Simulation summary

Calculations on Ir5Al4Ge (space group No. 123) (-2% uniaxial strain along [110]) with v2-sregTM yield a density of states N(E) averaged over approximately EF ± 0.2 eV of 0.286 states/eV per atom.
Calculations on Sc4NbV3Si4 (space group No. 121) with BEEF-vdW (remark: doubtful: the cell isn't fully relaxed) yield a heat of formation of -0.6 eV/atom.
With DFT-r2SCAN, we obtain for niobium phosphide (space group No. 160) a density of states N(E) averaged over approximately EF ± 0.2 eV of 0.713 states/eV per atom, an average electron speed at the Fermi level of 3.849 10⁵ m/s, a free-carrier plasma energy averaged over all directions of 4.543 eV, an intraband plasma frequency ωp (E ∥ ab) of 4.582 eV, an intraband plasma energy for polarisation parallel to the c axis of 4.463 eV and a directionally averaged resistivity–mean free path product of 10.25 10⁻¹⁶ Ω m².
Calculations on NaLiCdO2 (space group No. 12) (+2.25% biaxial strain in the (001) plane) with evGW0@r2SCAN yield a computed minimum direct band gap of 2.693 eV.
Calculations on CsLiI2 (space group P4/nmm) (+3% uniaxial strain along [001], other dimensions held) with DFT-PBEsol yield an energy difference ΔE with respect to the unstrained lattice of 2.429 meV/atom and an axial stress under uniaxial loading (tensile positive) of 0.611 GPa.
Calculations on hexagonal InFeO3 (at 9 GPa) with DFT-PBEsol (remark: not the ground state; doubtful) yield an atomic volume of 11 Å³/atom. Experiment gives InFeO3 (P63/mmc) at ambient pressure a volume of 11.67 Å³/atom (296 K, diffraction).
With DFT-r2SCAN, we obtain for Ti3Zn6Si2Ge (space group No. 12) a heat of formation of -0.3 eV/atom.
Calculations on Ti2BTe (space group No. 166) (on the lattice of Hf2BTe) with DFT (LDA) yield a computed bandgap energy of 0.0 eV.
With DFT-HSE06, we obtain for TaRhNi2 (space group No. 123) (remark: doubtful: it includes the strain energy of another functional's geometry) a heat of formation of -0.5 eV/atom.
Calculations on Cu5Ge (space group No. 155) with DFT-PBEsol yield a density of states N(E) averaged over approximately EF ± 0.2 eV of 0.279 states/eV per atom, a free-carrier plasma energy averaged over all directions of 6.231 eV, an intraband plasma frequency ωp (E ∥ ab) of 6.218 eV, an intraband plasma energy for polarisation parallel to the c axis of 6.255 eV, a directionally averaged resistivity–mean free path product of 10.45 10⁻¹⁶ Ω m² and a resistivity–mean free path product in the basal plane of 9.944 10⁻¹⁶ Ω m².
With DFT-r2SCAN, we obtain for MgCdHg3S5 (space group No. 160) (-3% biaxial strain in the (10-10) plane) an energy difference ΔE with respect to the unstrained lattice of 10.58 meV/atom and an avg. in-plane stress (+ = tension) of -2.215 GPa.
With DFT-r2SCAN, we obtain for Sr2Se3 (space group I41md) (at 3 GPa) an atomic volume of 27 Å³/atom.